Calculated properties

Crystal, Space group, System, Functional, Remark, ΔHf [eV/atom], expt.
monoclinic ZrO2, P21/c, -, r²SCAN, doubtful: it includes the strain energy of another functional's geometry, -3.79, "formation enthalpy -261.5 kcal/mol (monoclinic, 298 K)"
Ca2ZrSnO6, "I4/m, tetragonal", -, GGA-PBE, -, -2.72, -
Ru7Rh3, "P-6m2, hexagonal", -, LDA, -, 0.00, -
stannite Cu2HgGeS4, "I-42m, tetragonal", -, r²SCAN, doubtful: it includes the strain energy of another functional's geometry, -0.38, -
Ga2AlAs3, "Cm, monoclinic", -, SCAN, doubtful: it includes the strain energy of another functional's geometry, -0.43, -
GeTi2SnO6, "P4/mmm, tetragonal", -, GGA-PBEsol, -, -2.17, -
SnPtS2Se2, "P3m1, trigonal", -, r²SCAN, doubtful: it includes the strain energy of another functional's geometry, -0.43, -
CsWN2F, "P4/mmm, tetragonal", -, GGA-PBE, -, -0.56, -
MgZn4O5, R3m, -, r²SCAN, doubtful: it includes the strain energy of another functional's geometry, -1.87, -
HfZr2TiSe8, P-4m2, -, MACE-MPA-0 (machine-learned potential), -, -0.96, -
Li6O2ClBr, "P4/mmm, tetragonal", -, r²SCAN, doubtful: it includes the strain energy of another functional's geometry, -1.96, -
TiSiTaC3, C2221, -, PW91, doubtful: it includes the strain energy of another functional's geometry, -0.03, -
TlAu3NI, "P3m1, trigonal", -, PET-OMAD-S (machine-learned potential), -, 0.42, -
Nb4C3Al MAX phase, -, -, PET-OMat-S (machine-learned potential), -, -0.55, -
RuCo2Si6, "I4/mmm, tetragonal", -, GGA-PBEsol, -, -0.48, -
CsCl-type RuSi, Pm-3m, -, SCAN, -, -0.73, RuSi (phase not stated): formation enthalpy -67 kJ/mol (298 K)
TiNbB4, "P6/mmm, hexagonal", -, LAK, -, -0.90, -
4H-SiC, P63mc, started as P63mc, GGA-PBE, doubtful: it includes the strain energy of another functional's geometry, -0.27, formation enthalpy -66.6 kJ/mol (4H)
GeSSe, "P2_1/m, monoclinic", -, r²SCAN, doubtful: it includes the strain energy of another functional's geometry, -0.19, -
Hf2GeTiO8, "P-42m, tetragonal", -, r²SCAN, doubtful: it includes the strain energy of another functional's geometry, -3.23, -
WAl5, "P6_322, hexagonal", -, GGA-PBEsol, doubtful: it includes the strain energy of another functional's geometry, -0.16, -
ordered Ti0.5Zr0.5Se2, "P-6m2, hexagonal", -, LDA, doubtful: it includes the strain energy of another functional's geometry, -1.13, -
MoGa4, "Immm, orthorhombic", -, GGA-PBE, -, 0.10, -
LuNd2Ni3Si6, "Cmmm, orthorhombic", -, GGA-PBE, -, -0.57, -
Mg4Zn3O7, "R-3m, rhombohedral", R-3m order with 43% unlike pairs, vdW-DF2, doubtful: it includes the strain energy of another functional's geometry, -2.47, -
CaCrF5, C2/c, -, PBE+U, -, -3.58, -
Ir2Cu, "I4/mcm, tetragonal", -, GGA-PBE, doubtful: it includes the strain energy of another functional's geometry, 0.43, -
Ni2In3, "P-3m1, trigonal", -, AM05, doubtful: it includes the strain energy of another functional's geometry, -0.18, "formation enthalpy -0.2147 eV/atom (298.15 K, experimental value quoted from Schmid)"
NdGaGe, "P-6m2, hexagonal", -, GGA-PBE, not the ground state, -0.67, -
Hf3ZrCP3, "Amm2, orthorhombic", -, r²SCAN, doubtful: it includes the strain energy of another functional's geometry, -1.28, -
Ta2WC3, "Cmcm, orthorhombic", -, LDA, doubtful: it includes the strain energy of another functional's geometry, -0.37, -
RbYCdN2, P-4m2, -, GGA-PBEsol, -, -0.41, -